{"compound": "SbIn2P3", "space_group": "P-6m2", "method": "DFT (LDA)", "remark": "doubtful", "density of states within about 0.2 eV of the Fermi level [states/eV per atom]": 0.404}
{"compound": "AlGa2PAs2", "space_group": "Imm2", "method": "DFT-PBE", "longitudinal speed of sound in a polycrystal [km/s]": 5.455, "transverse speed of sound in a polycrystal [km/s]": 3.197, "elastic Debye temperature [K]": 372.8}
{"compound": "SrCa2F6", "space_group": "I4/mmm", "system": "under biaxial strain of -1% in the (001) plane", "method": "DFT-PBE", "strain normal to the (001) plane [%]": 0.572}
{"compound": "CrVS4", "space_group": "P-6m2", "system": "under biaxial strain of +0.75% in the (0001) plane", "method": "DFT (LDA)", "density of states within about 0.2 eV of the Fermi level [states/eV per atom]": 0.489, "largest spin moment on one atom [μB]": 0.000}
{"compound": "Cd3SSeTe", "space_group": "P3m1", "method": "DFT-PBEsol", "remark": "doubtful", "elastic constant C44 [GPa]": 12.64, "Poisson's ratio (Hill average)": 0.384, "longitudinal speed of sound in a polycrystal [km/s]": 3.472, "transverse speed of sound in a polycrystal [km/s]": 1.507, "elastic Debye temperature [K]": 164.9}
{"compound": "SrMgFeH6", "space_group": "F-43m", "method": "SevenNet-0 (machine-learned potential)", "volume [Å³/atom]": 9.5}
{"compound": "ordered Sn0.25Si0.25Ge0.5", "space_group": "P3m1", "method": "DFT-PBE", "lattice constant a [Å]": 4.177, "lattice constant c [Å]": 20.52, "density [g/cm³]": 4.693, "mean distance to the nearest neighbour [Å]": 2.505, "shortest distance from Si to its first shell of neighbours [Å]": 2.421, "longest distance from Si to its first shell of neighbours [Å]": 2.522}
{"compound": "ZnMn2O4", "space_group": "Imma", "method": "PET-OMat-S (machine-learned potential)", "volume [Å³/atom]": 11.3, "experiment": "ZnMn2O4 (I41/amd): volume = 10.80 Å³/atom (diffraction)"}
{"compound": "ordered Ge1.5Si1.5N4", "space_group": "P-6", "system": "under biaxial strain of -1% in the (0001) plane", "method": "DFT-PBEsol", "mean in-plane stress, positive in tension [GPa]": -4.744}
{"compound": "MnFeCo", "space_group": "I4mm", "method": "MEAM (force field)", "bulk modulus [GPa]": 176}
{"compound": "PdCuAl4", "space_group": "P4/mmm", "method": "DFT-PBEsol", "remark": "doubtful: it includes the strain energy of another functional's geometry", "formation energy [eV/atom]": -0.26}
{"compound": "Pb4Zr2Sb2O13", "space_group": "Imm2", "system": "3 GPa", "method": "HSE06@PBE", "calculated band gap [eV]": 2.52}
{"compound": "RbO4I", "space_group": "F-43m", "method": "PBE0", "calculated smallest direct gap [eV]": 4.610}
{"compound": "MgSnN2", "space_group": "R3m", "method": "DFT (LDA)", "remark": "doubtful; without LO-TO splitting", "highest zone-center phonon frequency [cm-1]": 679}
{"compound": "SnCO4", "space_group": "P4/nbm", "method": "r2SCAN+rVV10", "remark": "doubtful", "density of states within about 0.4 eV of the Fermi level [states/eV per atom]": 0.050}
{"compound": "Pb2ZnH6", "space_group": "I4/mmm", "method": "WC", "remark": "doubtful: it includes the strain energy of another functional's geometry", "formation energy [eV/atom]": 0.35}
{"compound": "orthorhombic NaOH", "method": "DFT-PBEsol", "mean electronic relative permittivity": 2.385, "long-wavelength refractive index (mean over directions)": 1.544, "experiment": "refractive index = 1.472 (orthorhombic, at 589 nm, greatest principal value)"}
{"compound": "Hg2ZnTe3", "space_group": "C2", "system": "under biaxial strain of -2% in the (100) plane", "method": "DFT-PBEsol", "remark": "without LO-TO splitting", "highest zone-center phonon frequency [cm-1]": 201}
{"compound": "Fe6GaSn", "space_group": "P-6m2", "system": "ferromagnetic configuration", "method": "DFT-PBEsol", "lattice constant a [Å]": 5.226, "lattice constant c [Å]": 4.184, "density [g/cm³]": 8.785, "mean distance to the nearest neighbour [Å]": 2.489}
{"compound": "ZrWAg2S4", "space_group": "P3m1", "system": "1 GPa", "method": "PET-OMat-S+D3(BJ) (machine-learned potential)", "volume [Å³/atom]": 18.1}
{"compound": "GeO2", "space_group": "Cc", "system": "+1.5% biaxial strain in the (001) plane, other dimensions held", "method": "DFT (LDA)", "mean electron effective mass [m_e]": 0.53}
{"compound": "Li3Al2NiO6", "space_group": "C2/m", "method": "DFT-PBEsol", "remark": "doubtful", "hole mass (harmonic mean over directions) [m_e]": 3.378}
{"compound": "BiSbN2Cl2", "space_group": "Cmmm", "system": "at 1.5 GPa", "method": "DFT-PBE", "volume [Å³/atom]": 19.8}
{"compound": "Zn4WO7", "space_group": "F-43m", "system": "under biaxial strain of +1% in the (111) plane", "method": "DFT (LDA)", "volume [Å³/atom]": 12.5}